DFT results

According to r2SCAN, Mg$_{9}$Cu$_{2}$Al$_{3}$Si$_{7}$ in P-6, No. 174 has a calculated band-gap energy of 0.0 eV.

According to GW (G0W0 from r2SCAN), CdZnTe2 in R3m has a calculated band-gap energy of 1.9 eV.

Measurements on BaCrO4 (Pnma) find a band gap of 2.63 eV (powder, UV-visible diffuse reflectance). At the HSE06 level, barite-type barium chromate shows a calculated band-gap energy of 4.4 eV.

At the HSE06 level, GeBr$_{3}$Cl in Pmn2$_{1}$, No. 31 shows a calculated band-gap energy of 4.4 eV.

At the HSE06 level, BaLaNpO6 in P-31c shows a calculated band-gap energy of 3.2 eV.

According to HSE06, BaPtUO$_{6}$ in P-31c, No. 163 has a calculated band-gap energy of 3.0 eV.

Measurements on LaF3 (P-3c1) find a band gap of 10.0 eV (approximate value). At the HSE06 level, LaF$_{3}$ (lanthanum fluoride) in P6$_{3}$cm, No. 185 shows a calculated band-gap energy of 9.8 eV.

At the r2SCAN+rVV10 level, C$_{7}$H$_{7}$BBr$_{2}$O$_{4}$ in P-1, No. 2 shows a calculated band-gap energy of 2.6 eV.

At the r2SCAN level, BaGa$_{2}$Al$_{2}$ in P4/nmm, No. 129 shows a calculated band-gap energy of 0.0 eV.

According to HSE06, CsAg2CeBr6 in R3 has a calculated band-gap energy of 3.2 eV.

At the HSE06 level, C14H14CdN4S2 in P21/c shows a calculated band-gap energy of 4.7 eV.

As measured, Hf0.5Ti0.5O2 (orthorhombic, Pbcn) has an optical gap of 3.42 eV (film, annealed, indirect allowed transition, XPS Hf:Ti 0.38:0.62, optical absorption). According to HSE06, ordered Hf$_{0.5}$Ti$_{0.5}$O$_{2}$ in P2/c, No. 13 has a calculated band-gap energy of 4.8 eV.